Computed values

r2SCAN+rVV10 gives C$_{12}$H$_{28}$NiP$_{2}$Se$_{4}$ in P2$_{1}$/c, No. 14 (at p = 3 GPa) a calculated bandgap energy of 1.3 eV.
HSE06 predicts that ScOI in P2/c (on the lattice of FeOI) has a calculated bandgap energy of 2.9 eV.
HISS+SOC predicts that SiH$_{3}$F$_{2}$NOS in P$\bar{1}$, No. 2 (at p = 0.5 GPa) has a calculated bandgap energy of 8.0 eV.
HSE06 gives AuTlCl$_{4}$ in C2/m, No. 12 a calculated bandgap energy of 2.3 eV.
HSE06 gives Ba2LaAcO4Br2 in Amm2 a calculated bandgap energy of 4.4 eV.
HSE06 gives Hf$_{7}$Ga$_{2}$O$_{6}$ in C2/m, No. 12 a calculated bandgap energy of 0.0 eV.
HSE06 predicts that ZrPtNi$_{3}$Pd in Cm, No. 8 (Cm atomic arrangement with 33% mixed pairs) has a calculated bandgap energy of 0.0 eV.
In the lab, Sr2TiO4 (I4/mmm) shows a band gap of 3.33 eV (Ruddlesden-Popper n=1 layered perovskite, tetragonal, powder, UV-Vis diffuse reflectance). B3PW91 predicts that Ruddlesden-Popper Sr$_{2}$TiO$_{4}$ in I4/mmm, No. 139 has a calculated bandgap energy of 3.8 eV.